Calculated properties

Formula, Space group, System, Theory, Remark, Result, measured
Cu₂CdSiO₄, P3̄m1, -, DFT-PBEsol, -, volume 11.7 Å3/atom, -
Gd₅GaAl₂, I4/mcm, -, PBE+U, -, highest spin moment of any atom 7.050 μB, -
InGaSb₂, Cm, +2.4% biaxial strain in the (100) plane, PET-OMAD-S (machine-learned potential), -, volume 32.5 Å3/atom, -
SiC, Imm2, "-4.5% biaxial strain in the (001) plane, other dimensions held", PET-OMat-S (machine-learned potential), -, elastic strain energy 65.39 meV/atom; average in-plane stress (tensile positive) -22.75 GPa, -
GeSiO₄, I4̄, -1% uniaxial strain along [001], PET-OMat-S (machine-learned potential), -, volume 15.9 Å3/atom, -
CoNi, P4/mmm, "+1.5% biaxial strain in the (001) plane, other dimensions held", DFT (LDA), -, net spin moment 1.10 μ_B/atom, "unstrained CoNi (Fm-3m): saturation moment per atom 1.2 μB (extrapolated to 0 K and infinite field, magnetic induction)"
Sn₂SbVO₆, Pmm2, on the lattice of Sn2SbNbO6, DFT-PBEsol, -, net spin moment 0.06 μ_B/atom, -
MoTa₃O₈, Cm, at 6 GPa, PET-OMat-S (machine-learned potential), -, volume 13.4 Å3/atom, -
C15 TaV₂, Fd3̄m, "+3.6% biaxial strain in the (001) plane, other dimensions held", PET-OMAD-S (machine-learned potential), -, lowest Γ-point phonon frequency excluding acoustic modes (imaginary reported as negative) 120.3 cm^-1, -
InGaAlP₃, Imm2, -, DFT-PBE, -, lowest Γ-point phonon frequency excluding acoustic modes (imaginary reported as negative) 75.09 cm^-1; average ε∞ 10.00; static refractive index n(0) averaged over directions 3.162, -
tetragonal ZrO₂, -, -1.2% biaxial strain in the (110) plane, BLYP, doubtful, directional harmonic mean hole mass ⟨1/mh*⟩⁻¹ 1.537 m_0, -
Ti₂Nb₂MoN₅, Cm, -, PET-OMAD-S (machine-learned potential), -, GH 105.9 GPa; E_Hill 282.4 GPa, -
cubic CdS, F4̄3m, -, GW (G0W0 from PBEsol), -, calculated band gap 1.89 eV, "band gap 2.42 eV (sphalerite, 298 K)"
CsCl-type YAu, -, -, DFT-PBE, -, volume 23.4 Å3/atom, volume 22.54 Å³/atom (diffraction)
SbNb₂AsO₁₀, Pm, "+3.6% biaxial strain in the (001) plane, other dimensions held", DFT-PBE, doubtful, density of states within about 0.4 eV of the Fermi energy 0.147 states/eV per atom, -
gamma-In₂Se₃, -, -, PET-OMat-S (machine-learned potential), -, volume 31.2 Å3/atom, volume 28.22 Å³/atom (diffraction)
InGaS2, P63mc, -, DFT (LDA), -, electron effective mass m* 0.14 m_0, -
Cd₃Be₃SSe₅, P3m1, -1.5% biaxial strain in the (0001) plane, PET-MAD-S 1.6+D3(BJ) (machine-learned potential), -, elastic strain energy 3.268 meV/atom; average in-plane stress (tensile positive) -1.659 GPa, -
GeSi₃O₈, Cmmm, +3.38% shear strain between [010] and [001], rigid-ion Morse (force field), -, elastic strain energy 3.310 meV/atom; shear stress component 3.687 GPa, -
Cd₄S₂SeTe, P3m1, P3m1 order with 10% unlike pairs, DFT-PBEsol, -, volume 27.6 Å3/atom, -
SnSi₄Ge₅, I4̄, -, DFT-PBEsol, -, heat of formation 0.04 eV per atom, -
ScV2N2Br, P-6m2, -, optB88-vdW, -, heat of formation -1.35 eV per atom, -
β-NaFeO2-type ZnGeN₂, -, -, DFT-PBEsol, -, calculated minimum direct band gap 1.840 eV, "band gap 3.2 eV (powder, diffuse reflectance at room temperature)"
rhombohedral perovskite CsGeBr₃, -, +2.25% shear strain between [0001] and [11-20], PET-MAD-S 1.6 (machine-learned potential), -, elastic strain energy 0.542 meV/atom; shear stress component 0.201 GPa, -